First-principles data

AlAsGa<sub>6</sub>N<sub>6</sub> (R3m), external pressure of 2 GPa by r²SCAN => volume 12 Å³ per atom
AsCaNSr<sub>2</sub> (Imma) by BLYP+D3 => volume 25 Å³ per atom
silver bifluoride (P6<sub>3</sub>/mmc), under biaxial strain of +2.4% in the (0001) plane by HISS => volume 15 Å³ per atom
K2TaBr6 (Fm-3m) by WC => volume 30 Å³ per atom
TlC4O2F2 (P-1), -1.5% uniaxial strain along [010] by PBEsol => volume 14 Å³ per atom [lab value: unstrained TlC4O2F2 (P-1): volume 13.59 Å³/atom (293 K, diffraction)]
ordered Sn<sub>0.25</sub>Ge<sub>0.75</sub>O<sub>2</sub> (C2/m) by MACE-MPA-0 (machine-learned potential) => volume 10 Å³ per atom
Mo<sub>3</sub>NbSe<sub>7</sub>Te (P3m1) by r2SCAN+D3(BJ) => volume 21 Å³ per atom
Fe<sub>2</sub>PdCo<sub>6</sub> intermetallic (C2/m) by r²SCAN => volume 12 Å³ per atom
monoclinic HfCaNa2Te4 (P2/m, no. 10), under biaxial strain of +1% in the (010) plane by r2SCAN+D3(BJ)-ATM => volume 30 Å³ per atom
TiMo<sub>4</sub> intermetallic (C2/m), under biaxial strain of +3% in the (010) plane by SevenNet-l3i5 (machine-learned potential) => volume 16 Å³ per atom
C12H8AgN5Se3 (C2) by rVV10 => volume 13 Å³ per atom
strontium tin sulfide (Sr<sub>2</sub>SnS<sub>3</sub>) (C2/c) by WC => volume 26 Å³ per atom
TiPdAu<sub>6</sub> intermetallic (C2/m), -2% [100] uniaxial strain by PBEsol => volume 16 Å³ per atom
YScZnIn intermetallic (P4/nmm) by PBEsol => volume 22 Å³ per atom
Ta<sub>3</sub>Co<sub>5</sub> intermetallic (Cmmm), external pressure of 8 GPa by PBEsol => volume 12 Å³ per atom
Pt2Cu3 (R-3m) by HSE06 => volume 13 Å³ per atom
beryllium cadmium lead arsenide (BeCdPb<sub>2</sub>As<sub>4</sub>) (I-4), -3.6% [110] uniaxial strain by PET-OMAD-S (machine-learned potential) => volume 26 Å³ per atom
Se<sub>2</sub>SnTe<sub>4</sub>Zn<sub>5</sub> (P3m1) by PBEsol => volume 28 Å³ per atom
As<sub>4</sub>La<sub>3</sub>P<sub>2</sub>Y<sub>3</sub> (C2), -1.5% [010] uniaxial strain by SevenNet-0 (machine-learned potential) => volume 26 Å³ per atom
Tl (Im-3m) by r²SCAN => volume 30 Å³ per atom [lab value: volume 29.25 Å³/atom (diffraction)]
Ni<sub>3</sub>Cu<sub>2</sub>Al intermetallic (C2/m) by EAM (force field) (remark: doubtful) => volume 13 Å³ per atom
ZnCd2Sn3O6 (P4mm), at 2 GPa by rev-vdW-DF2 => volume 16 Å³ per atom
ZnV2O4 (I41/amd), +1% biaxial strain in the (100) plane by PBEsol => volume 10 Å³ per atom [lab value: unstrained ZnV2O4 (Fd-3m): volume 10.62 Å³/atom (diffraction)]
CGe<sub>3</sub>Sn<sub>8</sub> (P3m1) by GFN1-xTB (tight binding) (remark: doubtful: it relaxed to a cell whose proportions differ from the given one's by over 8%) => volume 27 Å³ per atom